Q: What does r²SCAN+rVV10 give for MnCrTe₂I (Pnma)?
A: The crystallographic density Dx is 5.95 g cm⁻³, the energy relative to the most stable decomposition products is 91 meV atom⁻¹, the energy of cohesion is 3.23 eV/atom and the electronic density of states at the Fermi level N(EF) is 0.20 per eV per atom.

Q: What does r2SCAN meta-GGA give for Na₂Ag₂SnTe₄ (C2/m)?
A: The average volume per atom is 31.0 Å^3/atom.

Task: estimate the HSEsol result for K5Na3S4 (P-42m).
Answer: calculated bandgap energy 3.41 eV

Task: estimate the r2SCAN meta-GGA result for Y₃Sc₂Sn₃ (P6₃/mcm).
Answer: crystallographic density Dx 5.63 g cm⁻³, energy relative to the most stable decomposition products -9 meV atom⁻¹, energy of cohesion 4.61 eV/atom and electronic density of states at the Fermi level N(EF) 0.49 per eV per atom

Q: What does r²SCAN+rVV10 give for Sr₃IrI₃ (I4₁32)?
A: The crystallographic density Dx is 5.40 g cm⁻³, the energy relative to the most stable decomposition products is 80 meV atom⁻¹ and the energy of cohesion is 3.82 eV/atom.

Task: estimate the r²SCAN+D4 result for Sc2(CN2)3 (C2/m).
Answer: calculated smallest valence-to-conduction band separation at the same k-point 3.44 eV

Q: What does DFT (PBE) give for Pb₂GaF₇ (I4̄2d)?
A: The net magnetic moment μ is 0.00 Bohr magnetons per atom.

In experiments on Li2FeSiO4 (Pmn21), the volume is 10.44 Å³/atom (diffraction).
Task: estimate the r²SCAN+U result for Li₂FeSiO₄ (P2₁/m).
Answer: average volume per atom 10.3 Å^3/atom

Task: estimate the HSE06 hybrid DFT result for LaPS (P2₁/m).
Answer: calculated smallest valence-to-conduction band separation at the same k-point 1.19 eV

Q: What does r2SCAN meta-GGA give for PdF2 (I41/amd)?
A: The modulus of elasticity in shear is 21.9 GPa and the elastic modulus is 59 GPa.

Task: estimate the r²SCAN+rVV10 result for Tl₂AuInSe₄ (I4/mcm).
Answer: net magnetic moment μ 0.00 Bohr magnetons per atom

Q: What does DFT (PBE) give for LiLaPdPb (F-43m)?
A: The formation energy is -0.63 eV/atom.

Task: estimate the r2SCAN meta-GGA result for MgIr₂Zn (Fm3̄m).
Answer: bulk modulus B 193 GPa

Task: estimate the DFT (PBE) result for LaAuSi (I41md).
Answer: formation energy -0.84 eV/atom

Q: What does r²SCAN+D4 give for HPO₃ (Pbcm)?
A: The calculated bandgap energy is 6.94 eV.

Q: What does GW (G0W0 from r²SCAN) give for LiSiBO₄ (R3) (start: r²SCAN)?
A: The calculated bandgap energy is 9.79 eV.

Task: estimate the r2SCAN meta-GGA result for Sc₃Ru₂Ag₃Zn₄ (P4/mmm).
Answer: bulk modulus B 114 GPa

Experimentally, Ir2Si (Pnma) has a density of 17.066 g/cm³ (X-ray).
Q: What does r2SCAN meta-GGA give for Ir₂Si (Fm3̄m)?
A: The crystallographic density Dx is 15.52 g cm⁻³, the energy of cohesion is 6.84 eV/atom and the electronic density of states at the Fermi level N(EF) is 0.78 per eV per atom.

Task: estimate the r2SCAN meta-GGA result for Mg3SiS4Br2 (P-1).
Answer: net magnetic moment μ 0.00 Bohr magnetons per atom

Q: What does r²SCAN+rVV10 give for RbNi₂P₂ (Cmcm)?
A: The net magnetic moment μ is 0.00 Bohr magnetons per atom.

Q: What does r²SCAN+U+rVV10 give for W₂HI₂Br₃ (C2/m)?
A: The crystallographic density Dx is 5.74 g cm⁻³ and the energy relative to the most stable decomposition products is 83 meV atom⁻¹.

Task: estimate the r²SCAN+rVV10 result for BiHgOS (C2/m).
Answer: formation energy -0.74 eV/atom

Q: What does DFT (PBE) give for LiBaMnO4 (P63)?
A: The average volume per atom is 15.5 Å^3/atom.

Q: What does HSE06 hybrid DFT give for YCuMgSe2S (Cmcm)?
A: The formation energy is -1.45 eV/atom.

Q: What does r2SCAN meta-GGA give for CaO2 (P-1) (no spin)?
A: The average volume per atom is 12.5 Å^3/atom.

Task: estimate the DFT (PBE) result for LaTaO3(TeO3) (P21/m).
Answer: net magnetic moment μ 0.00 Bohr magnetons per atom

Q: What does DFT (PBE) give for KMgP (P4/nmm)?
A: The average volume per atom is 25.4 Å^3/atom.

Q: What does r²SCAN+U give for Mn2Cr5O12 (P-1)?
A: The formation energy is -2.13 eV/atom.

Q: What does r2SCAN meta-GGA give for Rb₂MnS₂ (P4₂/mcm)?
A: The calculated smallest valence-to-conduction band separation at the same k-point is 2.67 eV.

Q: What does DD-r²SCANH with spin-orbit coupling give for Ba₃Si₂B₆O₁₆ (P1̄)?
A: The lowest direct band-to-band transition energy minus band gap in DD-r2SCANH is 0.10 eV.

Task: estimate the r2SCAN meta-GGA result for CoZr₄S₈ (Pm) (remark: the magnetic order is undecided).
Answer: max. atomic moment 1.83 Bohr magnetons and saturation magnetic polarisation Js 0.04 T

Task: estimate the DFT (PBEsol) result for VSb (Cmcm).
Answer: net magnetic moment μ 0.00 Bohr magnetons per atom